Simulation summary

## MoPtTi (space group Cmmm)
HISS+SOC results
calculated electronic band gap: 0.00 eV

## BiSb3S2Se2Te2 (space group Cm)
r²SCAN+D3(BJ) results
remark: doubtful: the gap is so narrow that the bands may be crossed or inverted
calculated lowest direct band-gap energy E_dir: 0.059 eV

## Y2ScAlN4 (space group C2/m), uniaxial [010] strain of +2%
SCAN results
calculated electronic band gap: 0.67 eV

## HfAgZn2 (space group Fm-3m), on the lattice of LaAgZn2
HSE06 results
elastic stiffness constant C44: 19.97 GPa
ν_H: 0.300
longitudinal sound speed in the polycrystalline material: 2.232 km s⁻¹
isotropic aggregate V_S: 1.194 km s⁻¹
Debye temperature from elastic constants: 143.6 K

## K2In2S3Te (space group C2), (010) biaxial strain, ε = +1%
HSE06 results
calculated lowest direct band-gap energy E_dir: 2.778 eV
strain energy E_s: 0.726 meV/atom
average in-plane normal stress (+ tensile, − compressive): 0.386 GPa

## Tl2ZnF4 (space group I4/mmm), (001) biaxial strain, ε = -2%
r²SCAN results
average volume per atom: 16.4 Å3/atom

## tetragonal thallium indium ditelluride (space group I4/mcm), (100) biaxial strain, ε = -3%
PBEsol results
average volume per atom: 30.4 Å3/atom
experiment: unstrained TlInTe2 (I4/mcm): volume 32.38 Å³/atom (diffraction)

## U2W (space group I4/mmm)
r²SCAN+SOC results
average DOS within approximately ±0.2 eV of the Fermi level: 2.165 states/eV per atom
mean Fermi velocity ⟨v_F⟩: 2.134 10⁵ m/s

## Co3AgPt2Sb6 (space group R-3)
PET-OMat-S (machine-learned potential) results
remark: without LO-TO splitting
highest phonon wavenumber at q = 0 (without LO–TO splitting): 228 1/cm

## Ti3Se5Te (space group R3)
rev-vdW-DF2 results
formation enthalpy: -1.08 eV per atom

## Al2InGaSe2S2 (space group P1)
HSE06+D3 results
calculated density: 3.648 g/cc
average nearest-neighbor distance: 2.358 angstrom
lattice parameter a: 7.620 angstrom
lattice parameter b: 7.622 angstrom
cell parameter along the c axis: 11.34 angstrom

## In2Al4P5Sb (space group P3m1), (10-10) biaxial strain, ε = +1%
N12-SX results
calculated electronic band gap: 0.92 eV

## YbAg2P2 (space group P-3m1), keeping the YbZn2P2 lattice
MACE-MPA-0 (machine-learned potential) results
G_H: 31.90 GPa
polycrystalline Young's modulus (Hill): 86.51 GPa
elastic stiffness constant C11: 143.2 GPa
elastic stiffness constant C12: 93.23 GPa
elastic stiffness constant C13: 73.34 GPa
elastic stiffness constant C33: 138.5 GPa

## Mo2IrAg2Pt3 (space group Pmm2)
r²SCAN+rVV10+SOC results
average DOS within approximately ±0.2 eV of the Fermi level: 0.876 states/eV per atom

## Li14Mn2O9 (space group P-3), +3% biaxial (0001) strain at constant perpendicular cell length
AM05 results
maximum local spin moment: 4.167 μ_B

## NdSCl (space group P4/nmm)
SevenNet-0 (machine-learned potential) results
formation enthalpy: -2.14 eV per atom

## cubic perovskite rubidium cadmium trifluoride
r²SCAN results
calculated density: 4.875 g/cc
average nearest-neighbor distance: 2.397 angstrom
lattice parameter a: 4.428 angstrom
average of the 6 shortest interatomic distances from the Cd site: 2.214 angstrom
experiment: density 4.971 g/cm³ (perovskite (cubic), 298 K, X-ray), a = 4.398 Å (cubic perovskite, x-ray diffraction)

## Mo7Ni (space group Im-3m)
LDA results
calculated electronic band gap: 0.00 eV

## La4NbSe2S (space group Fmmm)
SevenNet-l3i5 (machine-learned potential) results
average volume per atom: 27.6 Å3/atom

## Cl (space group Pbca), at 6 GPa
HSE12s results
calculated lowest direct band-gap energy E_dir: 3.619 eV
orientationally averaged effective hole mass (harmonic average): 1.728 m0

## RbMgCuTe2 (space group I-4m2), uniaxial [110] strain of +1%
r²SCAN results
strain energy E_s: 0.224 meV/atom
uniaxial stress (tension positive): 0.246 GPa

## K3InF6 (space group I4/m)
HSE06 results
remark: doubtful
orientationally averaged effective hole mass (harmonic average): 5.429 m0

## NaLi2CrO4 (space group I-42m), at 2.5 GPa
r²SCAN results
volume change: -5.055 %

## In6AlSb3As4 (space group R3m)
MACE-MPA-0 (machine-learned potential) results
B_0: 52 GPa

## Fe6Co2PdNi (space group P4mm)
MACE-MPA-0 (machine-learned potential) results
average volume per atom: 12.2 Å3/atom

## CuSnNS (space group R-3m)
r²SCAN results
calculated density: 6.351 g/cc
average nearest-neighbor distance: 2.236 angstrom
lattice parameter a: 3.639 angstrom
cell parameter along the c axis: 31.23 angstrom
average of the 4 shortest interatomic distances from the Sn site: 2.191 angstrom

## Ti2NbAl5 (space group I4/mmm)
r²SCAN results
lattice parameter a: 3.929 angstrom
cell parameter along the c axis: 16.42 angstrom
calculated density: 4.239 g/cc
average nearest-neighbor distance: 2.761 angstrom
shortest Al–X distance (X in the first shell): 2.755 angstrom
distance from Al to its farthest first-shell neighbor: 2.881 angstrom

## Rh4Zn3Sn (space group I4/mmm)
r²SCAN+rVV10 results
average volume per atom: 13.9 Å3/atom

## HfNiGa (space group P-62m), (0001) biaxial strain, ε = +3%
PBEsol results
average DOS within approximately ±0.2 eV of the Fermi level: 0.483 states/eV per atom
strain energy E_s: 18.64 meV/atom
average in-plane normal stress (+ tensile, − compressive): 5.955 GPa

## Cs2NaZnF6 (space group Fm-3m), (111) biaxial strain, ε = -0.5%
PBEsol results
strain energy E_s: 0.186 meV/atom
average in-plane normal stress (+ tensile, − compressive): -0.379 GPa

## Fe7Pd9 (space group I4/mmm), (110) biaxial strain, ε = -0.5%
MEAM (force field) results
remark: not the ground state; doubtful: it relaxed to a cell whose proportions differ from the given one's by over 8%
strain energy E_s: 0.539 meV/atom
average in-plane normal stress (+ tensile, − compressive): -1.254 GPa

## Pb3Mg2S5 (space group I4/mmm)
PBEsol results
wavenumber of the lowest-lying optical phonon at the Brillouin zone centre (negative if imaginary): -101.6 1/cm